Crystal; Symmetry; Case; Method; Remark; Result; experiment
fluorite-type CoSi2; Fm-3m; (111) surface, 9.3 Å film; GGA-PBE; -; workfunction 5.17 eV; CoSi2 (Fm-3m): work function = 4.77 eV (photoemission in ultrahigh vacuum)
ordered InSe0.75S0.25; Pm-3m; -; PET-MAD-S 1.6 (machine-learned potential); -; incompressibility 54 GPa; -
(100)-oriented As1 In3 Sb2 surface; I-4m2; 6.8 Å slab; WC; -; valence band maximum below the vacuum level 4.55 eV; -
Co1 Ni1 Si4; P4/mmm; -2% biaxial strain in the (001) plane; RPBE; -; DOS near EF (about ±0.4 eV) 0.185 states/eV per atom; -
Co2 Ni1 Ru1 Si8; P2/m; -; GGA-PBE; -; DOS near EF (about ±0.4 eV) 0.360 states/eV per atom; -
ordered GaP0.5As0.5; R3m; Sn_As center (site 2 of 2), 1 in every 8 substituted; GGA-PBEsol; -; substitution energy E_sub 1.58 eV; -
TaWN2; Pmm2; -; GGA-PBE; -; DOS near EF (about ±0.4 eV) 0.378 states/eV per atom; -
(001)-oriented B20 osmium monosilicide surface; -; 7.2 Å slab; GGA-PBE; -; workfunction 4.86 eV; -
Fe2 Ge1 O4; I4_1/amd; Sb_Ge center, 1 in every 4 substituted; DFT-LDA; -; substitution energy E_sub 1.87 eV; -
(110)-oriented Lu1 P2 Sc1 surface; P4/mmm; 10.9 Å slab; GGA-PBE; -; workfunction 4.22 eV; -
Al3 As5 Ga3 Sb1; P3m1; P_As center (site 3 of 5), 1 in every 15 substituted; PET-OMat-S (machine-learned potential); -; substitution energy E_sub -0.12 eV; -
zinc-blende InSb; F-43m; (110) surface, 7.0 Å film; GGA-PBE; -; computed band-gap energy 0.33 eV; bulk InSb (zincblende, F-43m): band gap = 0.17 eV (300 K)
Ag1 Cd3 Zn4; Im-3m; -; GGA-PBEsol; -; "D_calc 8.653 g/cm³; ⟨dNN⟩ 2.803 Å; average distance from Ag to its 8 nearest neighbors 2.803 Å; average distance from Cd to its 8 nearest neighbors 2.803 Å"; -
ordered MgSe0.5S0.5; P4/mmm; -; GGA-PBE; -; computed band-gap energy 2.12 eV; -
(11-20)-oriented ordered AgBr0.5I0.5 surface; R3m; 6.7 Å slab; GGA-PBEsol; -; γ_surf 0.07 J m⁻²; -
MnP-type palladium monosilicide; Pnma; Au_Pd center, 1 in every 16 substituted; rev-vdW-DF2; doubtful: it includes the strain energy of another functional's geometry; substitution energy E_sub 1.30 eV; -
(11-20)-oriented ordered Mg0.5Zn0.5O surface; P3m1; 4.9 Å slab; HSE06@PBE; -; EA 3.27 eV; -
RuNiAl6; P-6m2; (11-20) surface, 4.2 Å film; DFT-LDA; -; γ_surf 1.49 J m⁻²; -
Ga1 In5 Se2 Te4; -; sheet; SevenNet-0 (machine-learned potential); -; ΔHf -0.42 eV/atom; -
PdSe2; Pa-3; (001) surface, 12.5 Å film; PET-OMat-S (machine-learned potential); -; γ_surf 0.20 J m⁻²; -
ordered In0.5Ga0.5S; P6_3mc; sheet, 3 ML; PBE+D3(BJ); doubtful; valence band maximum below the vacuum level 6.32 eV; -
Bi3 S2 Sb1 Se2 Te2; Cm; -; rev-vdW-DF2; -; computed band-gap energy 0.16 eV; -
Al2NP; P3m1; (11-20) surface, 5.2 Å film; SCAN; doubtful: it includes the strain energy of another functional's geometry; γ_surf 0.83 J m⁻²; -
ordered PbTe0.75Se0.25; Pm-3m; -; DFT-LDA; -; incompressibility 51 GPa; -